DFT results

intermetallic Ta₄Mo₃Fe (space group Pmmm); r²SCAN; largest atom-resolved magnetic moment: 1.63 μ_B; spontaneous magnetization: 0.00 T; absolute value of the spin polarization at E_F: 0.00 %; E(lowest non-FM order) − E(FM): -21 meV per magnetic atom
ZrVGe (zirconium vanadium germanide) (space group I4/mmm); r²SCAN; largest atom-resolved magnetic moment: 1.26 μ_B; spontaneous magnetization: 0.00 T; absolute value of the spin polarization at E_F: 0.00 %; E(lowest non-FM order) − E(FM): -48 meV per magnetic atom
C₃Se₂Y₆ (space group C2/m); r²SCAN (remark: the magnetic order is undecided); largest atom-resolved magnetic moment: 0.02 μ_B; spontaneous magnetization: 0.05 T; absolute value of the spin polarization at E_F: 18 %
Sc4PdPt2 (space group I4/mmm); GGA-PBEsol (remark: the magnetic order is undecided); largest atom-resolved magnetic moment: 0.33 μ_B; spontaneous magnetization: 0.11 T; absolute value of the spin polarization at E_F: 0.00 %; E(lowest non-FM order) − E(FM): 0.0 meV per magnetic atom
FeCo6Ga3 (space group P21/m); r²SCAN; largest atom-resolved magnetic moment: 3.04 μ_B; spontaneous magnetization: 1.132 T; absolute value of the spin polarization at E_F: 25 %; E(lowest non-FM order) − E(FM): 19 meV per magnetic atom
intermetallic Ti₅Nb₂ (space group C2/c); r²SCAN (remark: the magnetic order is undecided); largest atom-resolved magnetic moment: 0.35 μ_B; spontaneous magnetization: 0.00 T; absolute value of the spin polarization at E_F: 0.00 %; E(lowest non-FM order) − E(FM): -1 meV per magnetic atom
intermetallic Fe₅CoGa₂ (space group Pbam); r²SCAN; largest atom-resolved magnetic moment: 2.72 μ_B; spontaneous magnetization: 1.724 T; absolute value of the spin polarization at E_F: 1 %; E(lowest non-FM order) − E(FM): 135 meV per magnetic atom
TiNi₄P₂ (titanium nickel phosphide) (space group P4₂/mnm); r²SCAN (remark: the magnetic order is undecided); largest atom-resolved magnetic moment: 0.29 μ_B; spontaneous magnetization: 0.10 T; absolute value of the spin polarization at E_F: 0.00 %; E(lowest non-FM order) − E(FM): 2 meV per magnetic atom
zircon-type gadolinium orthovanadate; r²SCAN; largest atom-resolved magnetic moment: 6.88 μ_B; spontaneous magnetization: 0.00 T; E(lowest non-FM order) − E(FM): -1 meV per magnetic atom
intermetallic Sc₃MgIn₂ (space group C2/m); r²SCAN; largest atom-resolved magnetic moment: 0.29 μ_B; spontaneous magnetization: 0.00 T; absolute value of the spin polarization at E_F: 0.00 %; E(lowest non-FM order) − E(FM): -5 meV per magnetic atom
MnPdGe (space group P-62m); r²SCAN; largest atom-resolved magnetic moment: 3.90 μ_B; spontaneous magnetization: 0.922 T; absolute value of the spin polarization at E_F: 1 %; E(lowest non-FM order) − E(FM): 9 meV per magnetic atom [experimental value: saturation moment per atom 1.167 μB (powder, 6 K, saturation magnetization)]
Tm6Fe2Al (space group Immm); r²SCAN (remark: 4f moments left out); largest atom-resolved magnetic moment: 2.29 μ_B; spontaneous magnetization: 0.14 T; absolute value of the spin polarization at E_F: 10 %; E(lowest non-FM order) − E(FM): 4 meV per magnetic atom
Sr₆CaH₁₂ (strontium calcium hydride) (space group R-3); r²SCAN; largest atom-resolved magnetic moment: 0.03 μ_B; spontaneous magnetization: 0.05 T; absolute value of the spin polarization at E_F: 36 %
intermetallic Zr₂Fe₃Ga (space group P6₃/mmc); r²SCAN; largest atom-resolved magnetic moment: 2.45 μ_B; spontaneous magnetization: 0.00 T; absolute value of the spin polarization at E_F: 0.00 %; E(lowest non-FM order) − E(FM): -22 meV per magnetic atom
Fe2MnGe (space group Fm-3m); revTPSS; largest atom-resolved magnetic moment: 2.50 μ_B; spontaneous magnetization: 0.00 T; absolute value of the spin polarization at E_F: 0.00 %; E(lowest non-FM order) − E(FM): -18 meV per magnetic atom [experimental value: Fe2MnGe (alloy, P63/mmc): saturation moment per atom 1.375 μB (saturation magnetization)]
Sc₅C (scandium carbide) (space group R-3m); r²SCAN (remark: the magnetic order is undecided); largest atom-resolved magnetic moment: 0.66 μ_B; spontaneous magnetization: 0.21 T; absolute value of the spin polarization at E_F: 6 %; E(lowest non-FM order) − E(FM): 2 meV per magnetic atom
V2MnSi6 (space group C222); r²SCAN; largest atom-resolved magnetic moment: 1.18 μ_B; spontaneous magnetization: 0.10 T; absolute value of the spin polarization at E_F: 83 %; E(lowest non-FM order) − E(FM): 19 meV per magnetic atom
intermetallic Fe₃Co₂Al₃ (space group R3m); r²SCAN; largest atom-resolved magnetic moment: 2.89 μ_B; spontaneous magnetization: 0.00 T; absolute value of the spin polarization at E_F: 0.00 %; E(lowest non-FM order) − E(FM): -27 meV per magnetic atom
ZrFe4Si2 (space group Pnnm); r²SCAN; largest atom-resolved magnetic moment: 2.58 μ_B; spontaneous magnetization: 1.15 T; absolute value of the spin polarization at E_F: 4 %; E(lowest non-FM order) − E(FM): 4 meV per magnetic atom
Y₃MnC₃ (yttrium manganese carbide) (space group Cmcm); r²SCAN; largest atom-resolved magnetic moment: 0.88 μ_B; spontaneous magnetization: 0.00 T; absolute value of the spin polarization at E_F: 0.00 %; E(lowest non-FM order) − E(FM): -38 meV per magnetic atom
ZrTi₂Sb (zirconium titanium antimonide) (space group P4₂/mmc); r²SCAN; largest atom-resolved magnetic moment: 0.78 μ_B; spontaneous magnetization: 0.00 T; absolute value of the spin polarization at E_F: 0.00 %; E(lowest non-FM order) − E(FM): -10 meV per magnetic atom
intermetallic FeCo₃Al₂ (space group P-3m1); r²SCAN; largest atom-resolved magnetic moment: 2.90 μ_B; spontaneous magnetization: 0.88 T; absolute value of the spin polarization at E_F: 28 %; E(lowest non-FM order) − E(FM): 59 meV per magnetic atom
HfTaSe₄ (hafnium tantalum selenide) (space group P3m1); r²SCAN+rVV10; largest atom-resolved magnetic moment: 0.44 μ_B; spontaneous magnetization: 0.00 T; absolute value of the spin polarization at E_F: 0.00 %; E(lowest non-FM order) − E(FM): -8 meV per magnetic atom
MnCo3Ge2 (space group P-3m1); r²SCAN; largest atom-resolved magnetic moment: 3.33 μ_B; spontaneous magnetization: 1.024 T; absolute value of the spin polarization at E_F: 58 %; E(lowest non-FM order) − E(FM): 17 meV per magnetic atom